compound  symmetry  system  theory  result  experimental value
CaNi<sub>3</sub>Al<sub>2</sub>  P6/mmm, No. 191  -  GGA-PBEsol  average DOS within approximately ±0.4 eV of the Fermi level 0.454 states/eV per atom  -
Hf<sub>2</sub>AlN MAX phase  -  -  HSE12  average DOS within approximately ±0.4 eV of the Fermi level 0.265 states/eV per atom  -
Co<sub>2</sub>FeSi  Fm-3m, No. 225  -  HISS  average DOS within approximately ±0.4 eV of the Fermi level 0.104 states/eV per atom; electron spin polarization in an energy window around E<sub>F</sub> 99.94 %; largest on-site spin moment 3.363 μ_B  ordered moment 2.6 μB (L2_1 full Heusler, for Fe, 300 K, XMCD at L2)
TiCo<sub>2</sub>NiSi<sub>5</sub>  P3m1, No. 156  point defect V<sub>Ni</sub><sup>0</sup>, periodic cell with 36 atoms  GGA-PBEsol  average DOS within approximately ±0.4 eV of the Fermi level 0.402 states/eV per atom  -
TiPt6Ga  P4/mmm  -  vdW-DF3-opt1  average DOS within approximately ±0.4 eV of the Fermi level 0.488 states/eV per atom  -
Mg<sub>6</sub>ZnGa  C2/m, No. 12  -  GGA-PBEsol  average DOS within approximately ±0.4 eV of the Fermi level 0.391 states/eV per atom  -
Ti<sub>2</sub>In  P6<sub>3</sub>/mmc, No. 194  point defect C<sub>i</sub><sup>0</sup>, periodic cell with 36 atoms  HSE06  average DOS within approximately ±0.4 eV of the Fermi level 0.694 states/eV per atom  -
δ-FeAl<sub>3</sub>Si<sub>2</sub>  Pbcn, No. 60  point defect Ga<sub>Si</sub>, 1 in every 8 substituted  optB86b-vdW  average DOS within approximately ±0.4 eV of the Fermi level 0.271 states/eV per atom  -
Ta<sub>3</sub>Nb<sub>2</sub>Te<sub>4</sub>  Cm, No. 8  -  HSE06  average DOS within approximately ±0.4 eV of the Fermi level 0.433 states/eV per atom  -
Ta<sub>4</sub>MoSi<sub>3</sub>C<sub>8</sub>  P3m1, No. 156  point defect V<sub>C</sub><sup>0</sup> (site 1 of 8), periodic cell with 48 atoms  r²SCAN+SOC  average DOS within approximately ±0.4 eV of the Fermi level 0.431 states/eV per atom  -
MgSn3  I4/mmm  -  HSEsol  average DOS within approximately ±0.4 eV of the Fermi level 0.441 states/eV per atom  -
MgGa<sub>2</sub>Al<sub>2</sub>  I4/mmm, No. 139  point defect V<sub>Mg</sub><sup>0</sup>, periodic cell with 45 atoms  r²SCAN  average DOS within approximately ±0.4 eV of the Fermi level 0.266 states/eV per atom  -